Computed values

[revPBE] schreibersite (Fe₃P): mean atomic volume = 11.4 A^3/atom
[BLYP] Y3Sc2Al3O12 (Ia-3d): mean atomic volume = 12.3 A^3/atom; vs experimental value: volume 11.55 Å³/atom (diffraction)